{"formula": "V2MoO6", "sg": "P-31m", "xc": "DFT (r2SCAN)", "V/N [Å3/atom]": 10.1}
{"formula": "MoNi7", "sg": "P-6m2", "case": "-0.5% biaxial strain in the (0001) plane", "xc": "hybrid DFT (HSE06)", "V/N [Å3/atom]": 10.9}
{"formula": "Cs3FeO4", "sg": "I4/mmm", "xc": "HSE03", "V/N [Å3/atom]": 23.4}
{"formula": "ThBi", "sg": "P63/mmc", "xc": "PET-MAD-S 1.6 (machine-learned potential)", "V/N [Å3/atom]": 35.4}
{"formula": "Y2ScInN4", "sg": "C2", "xc": "DFT (r2SCAN)", "V/N [Å3/atom]": 13.4}
{"formula": "ordered HgS0.25Se0.75", "sg": "Pmm2", "xc": "r2SCAN+rVV10", "V/N [Å3/atom]": 28.1}
{"formula": "InBiSe2", "sg": "R3m", "case": "+1% uniaxial strain along [1-100]", "xc": "DFT (LDA)", "V/N [Å3/atom]": 27.5}
{"formula": "Al2PAs", "sg": "R3m", "case": "-2.4% biaxial strain in the (10-10) plane", "xc": "DFT (LDA)", "V/N [Å3/atom]": 20.6}
{"formula": "NaBrF2", "sg": "R-3m", "case": "-3.6% biaxial strain in the (0001) plane", "xc": "PET-OMat-S (machine-learned potential)", "V/N [Å3/atom]": 18.2}
{"formula": "VCuAl", "sg": "P4/nmm", "xc": "BEEF-vdW", "V/N [Å3/atom]": 13.7}
{"formula": "Ti7Pb4", "sg": "R-3m", "xc": "DFT-PBEsol", "V/N [Å3/atom]": 19.2}
{"formula": "LuAgO2", "sg": "P63/mmc", "xc": "DFT-PBEsol", "V/N [Å3/atom]": 15.4}
{"formula": "ZnS", "sg": "P63mc", "xc": "DFT (r2SCAN)", "V/N [Å3/atom]": 19.5, "experimental value": "ZnS (10-layer polytype, P63mc): volume 19.76 Å³/atom (diffraction)"}
{"formula": "ordered Ge0.5625Si0.4375", "sg": "P3m1", "xc": "GFN1-xTB (tight binding)", "V/N [Å3/atom]": 23.2}
{"formula": "TaW4Mo5", "sg": "P4/mmm", "xc": "MACE-MPA-0 (machine-learned potential)", "V/N [Å3/atom]": 16.0}
{"formula": "SnSe", "sg": "Pm-3m", "xc": "DFT (r2SCAN)", "V/N [Å3/atom]": 24.7, "experimental value": "SnSe (Fm-3m): volume 27.27 Å³/atom (diffraction)"}
{"formula": "Sn5S2Se2Te", "sg": "R3m", "case": "-0.8% biaxial strain in the (10-10) plane", "xc": "hybrid DFT (HSE06)", "remark": "doubtful: the cells may differ in a second way, such as a distortion that only some of them made, so their differences needn't come from the stated change", "V/N [Å3/atom]": 27.5}
{"formula": "C2H6N4Se2", "sg": "P21/c", "case": "at 3 GPa", "xc": "rVV10", "V/N [Å3/atom]": 10.2}
{"formula": "FeCo2Ge4", "sg": "C2/m", "case": "+1.6% biaxial strain in the (001) plane", "xc": "MACE-MPA-0 (machine-learned potential)", "V/N [Å3/atom]": 15.1}
{"formula": "CuC2N3", "sg": "Pnma", "case": "at 12 GPa", "xc": "DFT (r2SCAN)", "V/N [Å3/atom]": 9.9}
{"formula": "Ag4Hg2Si2SeSTe6", "sg": "P1", "xc": "MACE-MPA-0 (machine-learned potential)", "V/N [Å3/atom]": 30.8}
{"formula": "Ag2ZnSnS4", "sg": "C2", "xc": "DFT-PBEsol", "V/N [Å3/atom]": 22.3}
{"formula": "WMo2S2Se4", "sg": "Cm", "xc": "rev-vdW-DF2", "V/N [Å3/atom]": 19.7}
{"formula": "YLuSb", "sg": "P4/nmm", "xc": "DFT-PBEsol", "V/N [Å3/atom]": 26.3}
{"formula": "Ba2PtCu", "sg": "R3m", "case": "-0.75% biaxial strain in the (0001) plane", "xc": "HISS", "V/N [Å3/atom]": 37.6}
{"formula": "ordered HfTe0.75Se1.25", "sg": "Pm", "xc": "DFT-PBEsol", "V/N [Å3/atom]": 26.2}
{"formula": "HfPd2In", "sg": "P4/mmm", "case": "-1.5% uniaxial strain along [100]", "xc": "DFT-PBEsol", "V/N [Å3/atom]": 17.7}
{"formula": "Ga2AlN2P", "sg": "P63mc", "xc": "r2SCAN+rVV10", "V/N [Å3/atom]": 13.9}
{"formula": "CaLiP", "sg": "P63/mmc", "xc": "PET-OMat-S (machine-learned potential)", "V/N [Å3/atom]": 19.3}
{"formula": "NaBaVF6", "sg": "P312", "case": "+0.5% biaxial strain in the (0001) plane", "xc": "hybrid DFT (HSE06)", "V/N [Å3/atom]": 16.6}
{"formula": "BaNi4O7", "sg": "P63/m", "xc": "DFT-PBEsol", "V/N [Å3/atom]": 11.8}
{"formula": "C8H10P2", "sg": "P21/c", "xc": "r2SCAN+D3(BJ)", "remark": "doubtful: two programs disagree under rVV10", "V/N [Å3/atom]": 11.0}